DFT results

Task: estimate the r2SCAN result for ordered Ga0.5Al0.5Sb (space group #160).
Answer: average static dielectric constant 13.7, mean polar optical phonon energy 33 meV and mean phonon energy 22 meV

Q: What does r2SCAN give for skutterudite iridium triantimonide?
A: The average static dielectric constant is 25.2, the mean polar optical phonon energy is 21 meV and the mean phonon energy is 18 meV.

Task: estimate the r2SCAN result for Al4B6O15 (space group #146).
Answer: average static dielectric constant 5.4, mean polar optical phonon energy 112 meV and mean phonon energy 79 meV

Q: What does r2SCAN give for MgCdTe2 (space group P3m1)?
A: The average static dielectric constant is 8.6, the mean polar optical phonon energy is 26 meV and the mean phonon energy is 16 meV.

Task: estimate the r2SCAN result for Y3CuGeSe7 (space group P63).
Answer: average static dielectric constant 16.4, mean polar optical phonon energy 25 meV and mean phonon energy 18 meV

Task: estimate the r2SCAN result for ordered AgGa0.5Al0.5O2 (space group #164).
Answer: average static dielectric constant 10.2, mean polar optical phonon energy 66 meV and mean phonon energy 44 meV

Q: What does r2SCAN give for ordered In0.25Al0.75Sb (space group #215)?
A: The average static dielectric constant is 12.5, the mean polar optical phonon energy is 32 meV and the mean phonon energy is 22 meV.

Q: What does r2SCAN give for majindeite (Mo3Mg2O8)?
A: The average static dielectric constant is 11.4, the mean polar optical phonon energy is 74 meV and the mean phonon energy is 52 meV.

Task: estimate the r2SCAN result for rock-salt scandium nitride.
Answer: average static dielectric constant 40.2, mean polar optical phonon energy 84 meV and mean phonon energy 49 meV
Experimentally, ScN (Fm-3m) has a static permittivity of 29.5 (film, spectroscopic ellipsometry).

Q: What does r2SCAN give for GaAlO3 (space group R32)?
A: The average static dielectric constant is 11.8, the mean polar optical phonon energy is 90 meV and the mean phonon energy is 55 meV.

Task: estimate the r2SCAN result for FeSi2 (iron disilicide) (space group #64).
Answer: average static dielectric constant 39.1, mean polar optical phonon energy 57 meV and mean phonon energy 42 meV
Measurements on it find a static permittivity of 31 (β, direct measurement).

Q: What does r2SCAN give for paracostibite (cobalt antimony sulfide)?
A: The average static dielectric constant is 26.9, the mean polar optical phonon energy is 31 meV and the mean phonon energy is 28 meV.

Task: estimate the r2SCAN result for chalcopyrite BeGeAs2.
Answer: average static dielectric constant 12.2, mean polar optical phonon energy 36 meV and mean phonon energy 33 meV

Q: What does r2SCAN give for MoCa3O6 (space group #148)?
A: The average static dielectric constant is 15.4, the mean polar optical phonon energy is 78 meV and the mean phonon energy is 43 meV.

Task: estimate the r2SCAN result for ordered CdTe0.75Se0.25 (space group #25).
Answer: average static dielectric constant 10.5, mean polar optical phonon energy 22 meV and mean phonon energy 13 meV

Q: What does r2SCAN give for IrSiS (space group #14)?
A: The average static dielectric constant is 16.5, the mean polar optical phonon energy is 49 meV and the mean phonon energy is 35 meV.